1. cubic Fe in Fm3̄m, no. 225: SCAN (remark: doubtful) atomic volume 10 Å3/atom [lab value: volume 11.58 Å³/atom (diffraction)]
2. trigonal In₄GaAlAs₆ in P3m1, no. 156, (0001) plane strained biaxially by +2.4%: PET-OMAD-S (machine-learned potential) atomic volume 27 Å3/atom
3. oP10-FeB₄, 2.5 GPa: r²SCAN atomic volume 7 Å3/atom [lab value: FeB4 (Pnnm) at ambient pressure: volume 7.28 Å³/atom (diffraction)]
4. tetragonal InAl₂Sb₃ in I4̄m2, no. 119: LDA atomic volume 30 Å3/atom
5. tetragonal In₄NSb₃ in P4̄m2, no. 115: SevenNet-l3i5 (machine-learned potential) atomic volume 30 Å3/atom
6. hexagonal SrCuSb in P6₃/mmc, no. 194, ε_[0001] = -2%, uniaxial: r²SCAN atomic volume 26 Å3/atom
7. trigonal TiMoN₂ in P3m1, no. 156: PBE atomic volume 10 Å3/atom
8. orthorhombic Rb₂LiVS₄ in Fddd, no. 70: r²SCAN atomic volume 28 Å3/atom [lab value: volume 27.53 Å³/atom (diffraction)]
9. trigonal ordered Sn₀.₃₇₅Ge₀.₆₂₅ in P3m1, no. 156, ε_[112̄0] = +2.25%, uniaxial: MACE-MPA-0 (machine-learned potential) atomic volume 28 Å3/atom
10. WC in Fm-3m: PBE atomic volume 11 Å3/atom [lab value: WC (P-6m2): volume 10.38 Å³/atom (300 K, diffraction)]
11. tetragonal TaTiN in P4/nmm, no. 129, (100) plane strained biaxially by +0.5%: r²SCAN atomic volume 13 Å3/atom
12. NaBiS2 in R-3m: PBE atomic volume 24 Å3/atom
13. rhombohedral TaSe₂ in R3̄m, no. 166: vdW-DF2 atomic volume 25 Å3/atom [lab value: TaSe2 (P63/mmc): volume 21.58 Å³/atom (diffraction)]
14. double perovskite Sr₂GaTaO₆ in Fm3̄m, no. 225, (110) plane strained biaxially by +3%: PBEsol atomic volume 13 Å3/atom [lab value: unstrained Sr2GaTaO6 (I4/m): volume 12.27 Å³/atom (298 K, diffraction)]
15. Ge5SiN8 in F-43m, -2% biaxial strain in the (001) plane: PBEsol atomic volume 9 Å3/atom
16. orthorhombic ordered In₀.₅Ga₀.₅N in Pmc2₁, no. 26, ε_[001] = -1.5%, uniaxial: GFN1-xTB (tight binding) atomic volume 15 Å3/atom
17. monoclinic AlGaO3 in C2/m: SevenNet-l3i5 (machine-learned potential) atomic volume 10 Å3/atom
18. orthorhombic perovskite BaTiO₃, (010) plane strained biaxially by +1%: PBEsol atomic volume 13 Å3/atom [lab value: unstrained BaTiO3 (Amm2): volume 12.87 Å³/atom (diffraction)]
19. tetragonal TiMoN in I4₁md, no. 109, (001) plane strained biaxially by +0.8%: PBE atomic volume 12 Å3/atom
20. orthorhombic TiSO₅ in Pnma, no. 62: MACE-MPA-0+D3(BJ) (machine-learned potential) atomic volume 14 Å3/atom [lab value: volume 12.95 Å³/atom (298 K, diffraction)]
21. rhombohedral Zn₇S₄Se₃ in R3m, no. 160: PBEsol atomic volume 21 Å3/atom
22. monoclinic ordered Ga₀.₅In₁.₅O₃ in Cm, no. 8, (001) plane strained biaxially by +1.6%: PBE atomic volume 14 Å3/atom
23. monoclinic HfTaNb₂N₄ in P2/m, no. 10, 2.5 GPa: r²SCAN atomic volume 11 Å3/atom
24. CaDyCo3As4 in I4/mmm: PBE atomic volume 17 Å3/atom
25. trigonal InGaBN₃ in P3m1, no. 156: PET-OMAD-S (machine-learned potential) atomic volume 11 Å3/atom
26. monoclinic Al₈Te₃Se₃S₂ in Pm, no. 6: PET-MAD-S 1.6+D3(BJ) (machine-learned potential) atomic volume 27 Å3/atom
27. K2IBr in P4/mmm: PBE atomic volume 37 Å3/atom
28. monoclinic ordered Zr₀.₇₅Ti₀.₂₅Si in Pm, no. 6: PBEsol atomic volume 17 Å3/atom
29. cubic VCoSi in F4̄3m, no. 216: AM05 atomic volume 13 Å3/atom [lab value: VCoSi (Pnma): volume 12.23 Å³/atom (293 K, diffraction)]
30. orthorhombic Ag₄Cu₃In₃ in Amm2, no. 38: PBEsol atomic volume 17 Å3/atom
31. Bi2Al4O9 in Pbam: PET-OMat-S+D3(BJ) (machine-learned potential) atomic volume 12 Å3/atom [lab value: volume 11.87 Å³/atom (diffraction)]
32. SrNbO3 in I4/mcm: PET-OMat-S (machine-learned potential) atomic volume 14 Å3/atom [lab value: SrNbO3 (Pnma): volume 13.07 Å³/atom (diffraction)]